compound; symmetry; system; measured; theory; remark; result
SnF₂; P4₁2₁2; -1.6% uniaxial strain along [100]; -; PET-OMat-S (machine-learned potential); -; "ΔE vs. the undeformed cell 0.123 meV atom⁻¹; tension-positive uniaxial stress -0.132 GPa"
CuAu-ordered GaAlAs2; P-4m2; -; -; GFN1-xTB (tight binding); -; average volume per atom 23 A^3/atom
ZnS; P3m1; -; ZnS (sphalerite, F-43m): formation enthalpy = -202.9 kJ/mol (298 K); PBE+D3(BJ); -; formation energy from the elements -0.9 eV atom⁻¹
Mg₃SnSe₂Te₂; Pmmm; +0.75% uniaxial strain along [001]; -; DFT-PBEsol; -; average volume per atom 25 A^3/atom
SnMnBO₄; Pnma; -; -; PBE+U; -; formation energy from the elements -2.2 eV atom⁻¹
trigonal Te; P3₁21; +2.25% shear strain between [1-100] and [11-20]; unstrained Te (crystalline tellurium (helical chains), P3121): highest zone-centre phonon = 144 cm⁻¹ (Raman spectroscopy); PET-MAD-S 1.6+D3(BJ) (machine-learned potential); without LO-TO splitting; highest phonon wavenumber at q = 0 (without LO–TO splitting) 136 cm-1
NiPt; R3̄m; +1% biaxial strain in the (0001) plane; -; MEAM (force field); -; "ΔE vs. the undeformed cell 3.031 meV atom⁻¹; average in-plane stress (σxx + σyy)/2 (tensile > 0) 3.578 GPa"
CdZnSSe; Pmm2; +1% biaxial strain in the (010) plane; -; DFT-PBE; without LO-TO splitting; highest phonon wavenumber at q = 0 (without LO–TO splitting) 251 cm-1
Ge₂PBr; -; sheet, +2.4% biaxial strain in its plane; -; DFT-r2SCAN; -; conduction band minimum below the vacuum level 4.6 eV
Ti3V3GeSi2; P-62m; -; -; MACE-MPA-0 (machine-learned potential); -; "G_Hill 79.31 GPa; E_VRH 201.1 GPa; elastic stiffness c11 237.5 GPa; elastic stiffness c12 102.0 GPa; elastic stiffness c13 102.4 GPa; elastic stiffness c33 212.3 GPa"
Eu2AlSi6; C2/m; -; -; PBE+U; -; total magnetic moment per atom 0.0 μB per atom
HfSeTe; -; sheet, +1.5% biaxial strain in its plane; -; DFT-r2SCAN; -; calculated bandgap 0.5 eV
ordered InP₀.₅Sb₀.₅; P3m1; -; -; MACE-MPA-0 (machine-learned potential); -; "elastic stiffness c44 17.94 GPa; Hill-averaged Poisson ratio 0.325; calculated Vickers hardness (empirical relation) 2.974 GPa; polycrystalline longitudinal sound velocity 3.861 km/s; transverse wave speed cT in a polycrystalline solid 1.966 km/s; elastic Debye temperature θD 208.4 K"
Ta₂Co; I4/mcm; -; -; DFT-PBE; -; D(E) averaged from about 0.2 eV below to about 0.2 eV above EF 0.828 states/eV per atom
W₄CS; I4̄m2; -; -; DFT-PBE; -; "a 4.566 Å; c-axis length 8.118 Å; calculated density 15.29 g/cc; average nearest-neighbor distance 2.201 Å"
Na3LiV2O6; C2/c; -; -; DFT-r2SCAN; -; largest local magnetic moment (spin contribution) 1.050 μ_B